Zn2EuP2 [P-3m1, No. 164] / GGA-PBEsol / V/N: 18.8 Å³/atom
AlB2-type uranium diboride / optB88-vdW / V/N: 11.2 Å³/atom [experiment: volume 11.28 Å³/atom (diffraction)]
cubic aluminum nitride [F-43m, No. 216] / revTPSS / V/N: 10.5 Å³/atom [experiment: AlN (P63mc): volume 10.43 Å³/atom (diffraction)]
CaAl2Si2O7(OH)2·H2O [Cmcm] / PBE+D3 / V/N: 9.0 Å³/atom [experiment: volume 8.90 Å³/atom (diffraction)]
Nb5Si3 (pentaniobium trisilicide) [I4/mcm, No. 140] / vdW-DF3-opt2 / V/N: 16.0 Å³/atom [experiment: volume 16.03 Å³/atom (diffraction)]
NaAsS2 [P2_1/c, No. 14] / vdW-DF-cx / V/N: 22.8 Å³/atom [experiment: volume 23.13 Å³/atom (diffraction)]
Pt2B [P6_3/mmc, No. 194] / r²SCAN / V/N: 12.8 Å³/atom
Lu5In3 [P63/mcm] / vdW-DF2 / V/N: 28.7 Å³/atom
fct iron platinum / PBE+D3 / V/N: 13.5 Å³/atom [experiment: volume 13.80 Å³/atom (diffraction)]
L12 In3Tm / HSEsol / V/N: 23.3 Å³/atom [experiment: volume 23.53 Å³/atom (diffraction)]
cubic niobium nitride / DFT-LDA / V/N: 10.3 Å³/atom [experiment: volume 10.47 Å³/atom (diffraction)]
BaMnF4 (barium manganese fluoride) [Cmc2_1, No. 36] / PBE+U / V/N: 16.8 Å³/atom [experiment: volume 15.93 Å³/atom (245 K, diffraction)]
Pb3Sc5 [P6_3/mcm, No. 193] / revTPSS / V/N: 23.9 Å³/atom [experiment: volume 23.90 Å³/atom (diffraction)]
rhombohedral silver tantalate [R3c, No. 161] / BEEF-vdW / V/N: 12.7 Å³/atom [experiment: volume 12.10 Å³/atom (diffraction)]
ZnErCsTe3 [Cmcm, No. 63] / vdW-DF-cx / V/N: 34.5 Å³/atom [experiment: volume 35.01 Å³/atom (153 K, diffraction)]
AlTa4C3 MAX phase / RPBE / V/N: 13.0 Å³/atom [experiment: volume 12.64 Å³/atom (293 K, diffraction)]
Mo2S3 (molybdenum sesquisulfide) [P2_1/m, No. 11] / r²SCAN / V/N: 16.7 Å³/atom [experiment: volume 16.48 Å³/atom (diffraction)]
MoI2 (molybdenum diiodide) [Cmce, No. 64] / MACE-MPA-0 (a learned potential that was trained on PBE), at its own relaxed structure and not DFT's / V/N: 38.1 Å³/atom [experiment: volume 34.64 Å³/atom (diffraction)]
CdTl4I6 [P4/mnc, No. 128] / PBE0 / V/N: 39.9 Å³/atom [experiment: volume 37.16 Å³/atom (293 K, diffraction)]
Cr5TlSe8 [C2/m, No. 12] / PBE+U / V/N: 22.8 Å³/atom [experiment: volume 20.76 Å³/atom (diffraction)]
magnesium aluminate spinel [Fd-3m, No. 227], r2SCAN-optimized structure / AFQMC (remark: in a supercell of 14 atoms, carried to the infinite crystal by the RPA) / V/N: 9.5 Å³/atom [experiment: volume 9.45 Å³/atom (diffraction)]
In2HgTe4 [I-42m, No. 121] / r²SCAN / V/N: 36.0 Å³/atom [experiment: In2HgTe4 (I-4): volume 33.81 Å³/atom (diffraction)]
ReB4 (rhenium tetraboride) [P6_3/mmc, No. 194] / r²SCAN+rVV10 / V/N: 8.0 Å³/atom
Fe2BP3O12 [P63/m] / DFT-LDA / V/N: 11.2 Å³/atom [experiment: volume 11.49 Å³/atom (293 K, diffraction)]